Computed values

| formula | space group | case | method | remark | calculated band-gap energy [eV] | lab value |
|---|---|---|---|---|---|---|
| simple cubic Sn | - | at 8 GPa | WC | - | 0.0 | Sn (Fd-3m) at ambient pressure: band gap 0 eV (at an unstated temperature) |
| TiHf2S6 | #164 | - | vdW-DF-cx | - | 0.3 | - |
| W2NbTa2C5 | #166 | at 2.5 GPa | PBEsol | - | 0.0 | - |
| Sn3SrBa2O9 | #123 | - | PBEsol | - | 1.0 | - |
| Pt4NaKSe3S3 | #8 | +1.6% biaxial strain in the (001) plane, other dimensions held | HSE06@PBE | - | 1.7 | - |
| Nb2Sn2PtS10 | #8 | +4.5% shear strain between [001] and [010] | PBE0@PBE | doubtful: the cells may differ in a second way, such as a distortion that only some of them made, so their differences needn't come from the stated change | 1.1 | - |
| FePt2Pd | P4/mmm | on the lattice of FePt2Ni | r2SCAN | - | 0.0 | - |
| ZrHfGe2O8 | #3 | +1% biaxial strain in the (100) plane, other dimensions held | r2SCAN | - | 4.1 | - |